Computed values

When NiBi3 (Pnma) is measured, the formation enthalpy is -8.001 kJ/mol, or -0.02073 eV/atom (298.15 K, solution calorimetry in liquid Bi).
Q: What does DFT (r2SCAN) give for NiBi<sub>3</sub> [Pnma]?
A: The E<sub>form</sub> is 0.0 eV/atom.

Q: What does DFT (r2SCAN) give for Ta3Ru4Cu2 [I4/mmm]?
A: The E<sub>form</sub> is -0.3 eV/atom.

Q: What does r2SCAN+D4 give for PtTe<sub>4</sub> [P4/nbm]?
A: The E<sub>form</sub> is 0.2 eV/atom.

Task: estimate the DFT (r2SCAN) result for BiZr<sub>8</sub>Te<sub>15</sub> [Pm].
Answer: E<sub>form</sub> -1.0 eV/atom

Q: What does DFT (r2SCAN) give for Ca<sub>2</sub>Mn<sub>2</sub>N<sub>3</sub> [C2/m]?
A: The E<sub>form</sub> is -0.9 eV/atom.

Task: estimate the DFT (r2SCAN) result for BaTmCuS3 [P21/m].
Answer: E<sub>form</sub> -2.0 eV/atom

Q: What does DFT (r2SCAN) give for NiGe<sub>2</sub>O<sub>6</sub> [P4<sub>2</sub>/mnm]?
A: The E<sub>form</sub> is -1.5 eV/atom.

Q: What does DFT (r2SCAN) give for La<sub>2</sub>ScZrN<sub>4</sub> [P2/m]?
A: The E<sub>form</sub> is -1.7 eV/atom.

Q: What does r2SCAN+rVV10 give for InGa3Te4 [I422]?
A: The E<sub>form</sub> is -0.3 eV/atom.

Task: estimate the r2SCAN+rVV10 result for MnCr<sub>22</sub>VO<sub>72</sub> [Pm].
Answer: E<sub>form</sub> -1.6 eV/atom

In the lab, ZnSnP2 (I-42d) shows a formation enthalpy of -86.6 kJ/mol.
Task: estimate the DFT (r2SCAN) result for ZnSnP2 [P-4m2].
Answer: E<sub>form</sub> -0.3 eV/atom

Task: estimate the r2SCAN+rVV10 result for scandium oxyfluoride (ScOF) [C2/m].
Answer: E<sub>form</sub> -4.0 eV/atom

Q: What does r2SCANh give for LiSr<sub>3</sub>AlSb<sub>2</sub>Se<sub>2</sub> [P2/m]?
A: The E<sub>form</sub> is -1.5 eV/atom.

Q: What does DFT (r2SCAN) give for Th<sub>2</sub>BeGa<sub>2</sub>Si<sub>3</sub> [P6<sub>3</sub>/mmc]?
A: The E<sub>form</sub> is -0.4 eV/atom.

Task: estimate the DFT (r2SCAN) result for Tc<sub>3</sub>Si [C2/m].
Answer: E<sub>form</sub> -0.3 eV/atom

Q: What does DFT (r2SCAN) give for Mg<sub>16</sub>Ti<sub>15</sub>WO<sub>48</sub> [P1] (no spin)?
A: The E<sub>form</sub> is -3.2 eV/atom.

Task: estimate the r2SCAN+U result for strontium ferrate(IV) (SrFeO<sub>3</sub>) [P6<sub>3</sub>/mmc].
Answer: E<sub>form</sub> -2.2 eV/atom

Task: estimate the DFT (r2SCAN) result for Ni<sub>2</sub>Cu<sub>4</sub>Ag<sub>4</sub>Al<sub>5</sub> [I4/mmm].
Answer: E<sub>form</sub> -0.3 eV/atom

Q: What does DFT (r2SCAN) give for Sc<sub>2</sub>GaTe [P6<sub>3</sub>/mmc]?
A: The E<sub>form</sub> is -0.9 eV/atom.

Task: estimate the DFT (r2SCAN) result for ZrTeF<sub>2</sub> [P4/nmm].
Answer: E<sub>form</sub> -2.8 eV/atom

Task: estimate the DFT (r2SCAN) result for Ti<sub>4</sub>C<sub>3</sub>Te [P6<sub>3</sub>/mmc].
Answer: E<sub>form</sub> -0.9 eV/atom

Q: What does r2SCAN+rVV10 give for Cu<sub>2</sub>BeSiS<sub>4</sub> [I-4]?
A: The E<sub>form</sub> is -0.7 eV/atom.

Q: What does DFT (r2SCAN) give for MnFe<sub>3</sub>NiAl<sub>3</sub> [R-3m]?
A: The E<sub>form</sub> is -0.2 eV/atom.

Task: estimate the hybrid DFT (HSE06) result for Mg<sub>4</sub>Ni<sub>3</sub>O<sub>8</sub> [Cmmm].
Answer: E<sub>form</sub> -2.1 eV/atom